1. ZrCu2Cd (Fm-3m): r2SCAN 300 K resistivity of 8-nm-wide square nanowires from r2SCAN, corrected for spin-orbit interaction where applicable 30.5 μΩ·cm, τ_Drude (300 K, r2SCAN, SOC-corrected where applicable) 15.8 fs, phonon-limited electrical resistivity at 77 K from the Ziman formula 3.01 μΩ·cm, unscreened plasma frequency (r2SCAN, spin-orbit corrected where applicable) 4.32 eV, phonon-limited TCR at 300 K (r2SCAN, including any SOC correction) 0.353 % per K, ratio of worst-direction to best-direction resistivity in r2SCAN, after any SOC correction 1.00
2. ScNi2In (Fm-3m): r2SCAN 300 K resistivity of 8-nm-wide square nanowires from r2SCAN, corrected for spin-orbit interaction where applicable 21.7 μΩ·cm, τ_Drude (300 K, r2SCAN, SOC-corrected where applicable) 11.8 fs, phonon contribution to the resistivity at 77 K from Ziman's formula with the r2SCAN functional and any spin-orbit coupling (SOC) correction 2.64 μΩ·cm, unscreened plasma frequency (r2SCAN, spin-orbit corrected where applicable) 5.37 eV, relative temperature coefficient of the electron-phonon resistivity, d(ln ρ)/dT, at 300 K 0.352 % per K, ratio of worst-direction to best-direction resistivity in r2SCAN, after any SOC correction 1.00
3. rock-salt zirconium mononitride: r2SCAN 300 K resistivity of 8-nm-wide square nanowires from r2SCAN, corrected for spin-orbit interaction where applicable 20.8 μΩ·cm, τ_Drude (300 K, r2SCAN, SOC-corrected where applicable) 4.3 fs, phonon contribution to the resistivity at 77 K from Ziman's formula with the r2SCAN functional and any spin-orbit coupling (SOC) correction 1.39 μΩ·cm, ħω_p (r²SCAN) 8.90 eV, phonon-limited TCR at 300 K (r2SCAN, including any SOC correction) 0.421 % per K, ratio of worst-direction to best-direction resistivity in r2SCAN, after any SOC correction 1.00; vs expt.: ZrN (Fm-3m): plasma energy 8.07 eV (at room temperature, by spectroscopic ellipsometry, on an epitaxial film)
4. GaZr3N2 (P63/mmc): r2SCAN 300 K resistivity of 8-nm-wide square nanowires from r2SCAN, corrected for spin-orbit interaction where applicable 86.7 μΩ·cm, τ_Drude (300 K, r2SCAN, SOC-corrected where applicable) 7.8 fs, phonon contribution to the resistivity at 77 K from Ziman's formula with the r2SCAN functional and any spin-orbit coupling (SOC) correction 7.64 μΩ·cm, unscreened plasma frequency (r2SCAN, spin-orbit corrected where applicable) 3.04 eV, phonon-limited TCR at 300 K (r2SCAN, including any SOC correction) 0.408 % per K, ratio of worst-direction to best-direction resistivity in r2SCAN, after any SOC correction 1.03
5. BaZn3Al2 (P6/mmm), spin-orbit: if heavy: r2SCAN 300 K resistivity of 8-nm-wide square nanowires from r2SCAN, corrected for spin-orbit interaction where applicable 29.7 μΩ·cm
6. Zr3Zn3N (Fd-3m): r2SCAN 300 K resistivity of 8-nm-wide square nanowires from r2SCAN, corrected for spin-orbit interaction where applicable 171.5 μΩ·cm, τ_Drude (300 K, r2SCAN, SOC-corrected where applicable) 10.1 fs, phonon contribution to the resistivity at 77 K from Ziman's formula with the r2SCAN functional and any spin-orbit coupling (SOC) correction 17.62 μΩ·cm, unscreened plasma frequency (r2SCAN, spin-orbit corrected where applicable) 1.95 eV, relative temperature coefficient of the electron-phonon resistivity, d(ln ρ)/dT, at 300 K 0.379 % per K, ratio of worst-direction to best-direction resistivity in r2SCAN, after any SOC correction 1.00
7. Cu8Be (I4/mmm), spin-orbit: if heavy: r2SCAN 300 K resistivity of 8-nm-wide square nanowires from r2SCAN, corrected for spin-orbit interaction where applicable 10.5 μΩ·cm
8. Zr4ON3 (Cmmm): r2SCAN 300 K resistivity of 8-nm-wide square nanowires from r2SCAN, corrected for spin-orbit interaction where applicable 27.4 μΩ·cm, τ_Drude (300 K, r2SCAN, SOC-corrected where applicable) 4.7 fs, phonon contribution to the resistivity at 77 K from Ziman's formula with the r2SCAN functional and any spin-orbit coupling (SOC) correction 3.20 μΩ·cm, unscreened plasma frequency (r2SCAN, spin-orbit corrected where applicable) 6.00 eV, phonon-limited TCR at 300 K (r2SCAN, including any SOC correction) 0.405 % per K, ratio of worst-direction to best-direction resistivity in r2SCAN, after any SOC correction 2.16
9. TiMo7 (Im-3m): r2SCAN 300 K resistivity of 8-nm-wide square nanowires from r2SCAN, corrected for spin-orbit interaction where applicable 17.0 μΩ·cm, τ_Drude (300 K, r2SCAN, SOC-corrected where applicable) 17.7 fs, phonon contribution to the resistivity at 77 K from Ziman's formula with the r2SCAN functional and any spin-orbit coupling (SOC) correction 0.57 μΩ·cm, unscreened plasma frequency (r2SCAN, spin-orbit corrected where applicable) 7.02 eV, phonon-limited TCR at 300 K (r2SCAN, including any SOC correction) 0.386 % per K, ratio of worst-direction to best-direction resistivity in r2SCAN, after any SOC correction 1.00
10. LaNi2Rh3 (P6/mmm): r2SCAN 300 K resistivity of 8-nm-wide square nanowires from r2SCAN, corrected for spin-orbit interaction where applicable 32.9 μΩ·cm, τ_Drude (300 K, r2SCAN, SOC-corrected where applicable) 8.6 fs, phonon contribution to the resistivity at 77 K from Ziman's formula with the r2SCAN functional and any spin-orbit coupling (SOC) correction 4.42 μΩ·cm, ħω_p (r²SCAN) 4.77 eV, phonon-limited TCR at 300 K (r2SCAN, including any SOC correction) 0.356 % per K, ratio of worst-direction to best-direction resistivity in r2SCAN, after any SOC correction 1.05
11. Zr2Zn (I4/mcm), spin-orbit: if heavy: r2SCAN 300 K resistivity of 8-nm-wide square nanowires from r2SCAN, corrected for spin-orbit interaction where applicable 77.0 μΩ·cm
12. Sc2PdCu2 (I4/mmm): r2SCAN 300 K resistivity of 8-nm-wide square nanowires from r2SCAN, corrected for spin-orbit interaction where applicable 17.0 μΩ·cm, τ_Drude (300 K, r2SCAN, SOC-corrected where applicable) 17.1 fs, phonon contribution to the resistivity at 77 K from Ziman's formula with the r2SCAN functional and any spin-orbit coupling (SOC) correction 2.46 μΩ·cm, unscreened plasma frequency (r2SCAN, spin-orbit corrected where applicable) 4.48 eV, relative temperature coefficient of the electron-phonon resistivity, d(ln ρ)/dT, at 300 K 0.358 % per K, ratio of worst-direction to best-direction resistivity in r2SCAN, after any SOC correction 2.51
13. Ti2InN (P63/mmc): r2SCAN 300 K resistivity of 8-nm-wide square nanowires from r2SCAN, corrected for spin-orbit interaction where applicable 54.5 μΩ·cm, τ_Drude (300 K, r2SCAN, SOC-corrected where applicable) 12.6 fs, phonon contribution to the resistivity at 77 K from Ziman's formula with the r2SCAN functional and any spin-orbit coupling (SOC) correction 2.89 μΩ·cm, unscreened plasma frequency (r2SCAN, spin-orbit corrected where applicable) 3.40 eV, relative temperature coefficient of the electron-phonon resistivity, d(ln ρ)/dT, at 300 K 0.424 % per K, ratio of worst-direction to best-direction resistivity in r2SCAN, after any SOC correction 1.09
14. Ti3Cu4Ga4 (Immm), spin-orbit: if heavy: r2SCAN 300 K resistivity of 8-nm-wide square nanowires from r2SCAN, corrected for spin-orbit interaction where applicable 50.0 μΩ·cm
15. Sc2NiP (Amm2): r2SCAN 300 K resistivity of 8-nm-wide square nanowires from r2SCAN, corrected for spin-orbit interaction where applicable 33.4 μΩ·cm, τ_Drude (300 K, r2SCAN, SOC-corrected where applicable) 11.4 fs, phonon contribution to the resistivity at 77 K from Ziman's formula with the r2SCAN functional and any spin-orbit coupling (SOC) correction 6.60 μΩ·cm, unscreened plasma frequency (r2SCAN, spin-orbit corrected where applicable) 3.00 eV, phonon-limited TCR at 300 K (r2SCAN, including any SOC correction) 0.372 % per K, ratio of worst-direction to best-direction resistivity in r2SCAN, after any SOC correction 3.47
16. Y2MgZn3 (P-3m1): r2SCAN 300 K resistivity of 8-nm-wide square nanowires from r2SCAN, corrected for spin-orbit interaction where applicable 73.0 μΩ·cm, τ_Drude (300 K, r2SCAN, SOC-corrected where applicable) 6.9 fs, phonon contribution to the resistivity at 77 K from Ziman's formula with the r2SCAN functional and any spin-orbit coupling (SOC) correction 13.40 μΩ·cm, unscreened plasma frequency (r2SCAN, spin-orbit corrected where applicable) 3.25 eV, phonon-limited TCR at 300 K (r2SCAN, including any SOC correction) 0.348 % per K, ratio of worst-direction to best-direction resistivity in r2SCAN, after any SOC correction 1.43
17. ScPdZn (Cmcm): r2SCAN 300 K resistivity of 8-nm-wide square nanowires from r2SCAN, corrected for spin-orbit interaction where applicable 23.0 μΩ·cm, electron momentum relaxation time at 300 K (Drude model) 11.9 fs, phonon contribution to the resistivity at 77 K from Ziman's formula with the r2SCAN functional and any spin-orbit coupling (SOC) correction 2.90 μΩ·cm, ħω_p (r²SCAN) 4.86 eV, phonon-limited TCR at 300 K (r2SCAN, including any SOC correction) 0.358 % per K, ratio of worst-direction to best-direction resistivity in r2SCAN, after any SOC correction 1.93
18. anti-CdI2-type dititanium monoxide (P-3m1): r2SCAN 300 K resistivity of 8-nm-wide square nanowires from r2SCAN, corrected for spin-orbit interaction where applicable 22.6 μΩ·cm, τ_Drude (300 K, r2SCAN, SOC-corrected where applicable) 17.4 fs, phonon contribution to the resistivity at 77 K from Ziman's formula with the r2SCAN functional and any spin-orbit coupling (SOC) correction 1.15 μΩ·cm, unscreened plasma frequency (r2SCAN, spin-orbit corrected where applicable) 3.80 eV, phonon-limited TCR at 300 K (r2SCAN, including any SOC correction) 0.435 % per K, maximum-to-minimum directional resistivity ratio 2.23
19. Ba5O4 (I4/m): r2SCAN 300 K resistivity of 8-nm-wide square nanowires from r2SCAN, corrected for spin-orbit interaction where applicable 32.6 μΩ·cm, τ_Drude (300 K, r2SCAN, SOC-corrected where applicable) 10.8 fs, phonon contribution to the resistivity at 77 K from Ziman's formula with the r2SCAN functional and any spin-orbit coupling (SOC) correction 9.68 μΩ·cm, unscreened plasma frequency (r2SCAN, spin-orbit corrected where applicable) 2.83 eV, phonon-limited TCR at 300 K (r2SCAN, including any SOC correction) 0.360 % per K, maximum-to-minimum directional resistivity ratio 4.59
20. Zr2AlN (P63/mmc): r2SCAN 300 K resistivity of 8-nm-wide square nanowires from r2SCAN, corrected for spin-orbit interaction where applicable 37.7 μΩ·cm, electron momentum relaxation time at 300 K (Drude model) 11.9 fs, phonon contribution to the resistivity at 77 K from Ziman's formula with the r2SCAN functional and any spin-orbit coupling (SOC) correction 2.69 μΩ·cm, ħω_p (r²SCAN) 4.08 eV, phonon-limited TCR at 300 K (r2SCAN, including any SOC correction) 0.401 % per K, ratio of worst-direction to best-direction resistivity in r2SCAN, after any SOC correction 1.34
21. Zr2Be2Zn (Cmmm): r2SCAN 300 K resistivity of 8-nm-wide square nanowires from r2SCAN, corrected for spin-orbit interaction where applicable 36.1 μΩ·cm, τ_Drude (300 K, r2SCAN, SOC-corrected where applicable) 10.3 fs, phonon contribution to the resistivity at 77 K from Ziman's formula with the r2SCAN functional and any spin-orbit coupling (SOC) correction 4.63 μΩ·cm, unscreened plasma frequency (r2SCAN, spin-orbit corrected where applicable) 3.84 eV, phonon-limited TCR at 300 K (r2SCAN, including any SOC correction) 0.392 % per K, maximum-to-minimum directional resistivity ratio 1.55
22. GaTi3N4 (Pm-3m): r2SCAN 300 K resistivity of 8-nm-wide square nanowires from r2SCAN, corrected for spin-orbit interaction where applicable 35.2 μΩ·cm, τ_Drude (300 K, r2SCAN, SOC-corrected where applicable) 4.1 fs, phonon contribution to the resistivity at 77 K from Ziman's formula with the r2SCAN functional and any spin-orbit coupling (SOC) correction 3.49 μΩ·cm, unscreened plasma frequency (r2SCAN, spin-orbit corrected where applicable) 6.38 eV, relative temperature coefficient of the electron-phonon resistivity, d(ln ρ)/dT, at 300 K 0.400 % per K, ratio of worst-direction to best-direction resistivity in r2SCAN, after any SOC correction 1.00
23. TiVGaC (P63mc), spin-orbit: if heavy: r2SCAN 300 K resistivity of 8-nm-wide square nanowires from r2SCAN, corrected for spin-orbit interaction where applicable 40.1 μΩ·cm
24. antiperovskite La3InO, spin-orbit: if heavy: r2SCAN 300 K resistivity of 8-nm-wide square nanowires from r2SCAN, corrected for spin-orbit interaction where applicable 40.0 μΩ·cm